{"compound": "defect chalcopyrite zinc selenogallate", "method": "r²SCANh", "volume [Å3/atom]": 24.1}
{"compound": "Dy1 Ni1 Sb1", "space_group": "F-43m", "method": "vdW-DF2", "formation energy [eV per atom]": -0.81}
{"compound": "lithium gallium oxide", "space_group": "Pna2₁", "method": "BEEF-vdW", "lattice parameter a [Å]": 5.477, "b lattice parameter [Å]": 6.441, "unit cell dimension c [Å]": 5.108, "experiment": "a = 5.406, c = 5.013 Å (on the paper's own axes)"}
{"compound": "scheelite-type strontium molybdate(VI)", "method": "HSEsol", "calculated direct band gap [eV]": 5.39}
{"compound": "iodine chloride", "space_group": "P2₁/c", "method": "vdW-DF2", "volume [Å3/atom]": 37.8, "experiment": "volume 35.72 Å³/atom (diffraction)"}
{"compound": "beta-manganese monoboride", "method": "r²SCAN", "volume [Å3/atom]": 8.3, "experiment": "volume 8.59 Å³/atom (300 K, diffraction)"}
{"compound": "rock-salt europium(II) oxide", "method": "rVV10", "net spin moment [μB per atom]": 3.46, "experiment": "saturation moment per atom 3.4 μB (ground state)"}
{"compound": "Ge1 In2 Na2 S6", "space_group": "Cc", "method": "r²SCAN", "cohesive energy per atom [eV per atom]": 3.52}
{"compound": "PGO", "space_group": "P3", "method": "r²SCAN+D4", "formation energy [eV per atom]": -1.60}
{"compound": "hcp Ru", "space_group": "P63/mmc", "method": "vdW-DF3-opt2", "lattice parameter a [Å]": 2.707, "unit cell dimension c [Å]": 4.270, "experiment": "a = 2.704, c = 4.282 Å (diffraction)"}
{"compound": "TlSe-type thallium monosulfide", "method": "HSE", "calculated band gap [eV]": 1.55, "experiment": "band gap 0.9 eV"}
{"compound": "B1 Bi3 O9 Te1", "space_group": "P6₃", "system": "r2SCAN-optimized structure", "method": "LAK", "calculated direct band gap [eV]": 3.63}
{"compound": "chalcopyrite copper gallium disulfide", "method": "GGA-PBEsol", "remark": "without LO-TO splitting", "highest Γ-point phonon frequency [cm-1]": 356, "experiment": "highest zone-centre phonon 372 cm⁻¹ (chalcopyrite, Raman spectroscopy)"}
{"compound": "Ag8 S6 Si1", "space_group": "Pna2₁", "method": "RPBE", "remark": "it relaxed far from the starting structure", "lattice parameter a [Å]": 15.417, "b lattice parameter [Å]": 7.794, "unit cell dimension c [Å]": 10.970, "experiment": "a = 15.024, b = 7.428, c = 10.533 Å (diffraction, on the paper's own axes)"}
{"compound": "silicon hexaboride", "space_group": "Pm-3m", "method": "r²SCAN", "remark": "from a calculation that gave no moduli", "single-crystal elastic constant C11 [GPa]": 418, "single-crystal elastic constant C12 [GPa]": 22.7, "single-crystal elastic constant C13 [GPa]": 22.7, "single-crystal elastic constant C33 [GPa]": 418, "single-crystal elastic constant C44 [GPa]": -13.1, "single-crystal elastic constant C66 [GPa]": -13.1}
{"compound": "LiCu3TiS4", "space_group": "P-43m", "method": "vdW-DF-cx", "volume [Å3/atom]": 17.9}